With PBE0, we obtain for cubic Hf3N4 in I-43d a computed widest gap near the Fermi level of 2.616 eV and a computed gap between filled and empty levels of 2.616 eV. As measured, Hf3N4 (I-43d) has a band gap of 1.8 eV (at an unstated temperature, by x-ray absorption and emission).
Calculations on Zn2SiF8 in C2/m with DFT (r2SCAN) yield a formation energy of -2.91 eV/atom.
Calculations on Li incorporated on the Au sublattice (next to 6 Ga and 3 Sc) in trigonal AuGaSc in P31m (1 in 9) with DFT-PBEsol yield a substitution energy of 0.97 eV.
Calculations on orthorhombic AlCdGaTi in Pmm2 with r2SCAN+SOC yield a density of states within about 0.4 eV of the Fermi level of 0.345 states/eV per atom.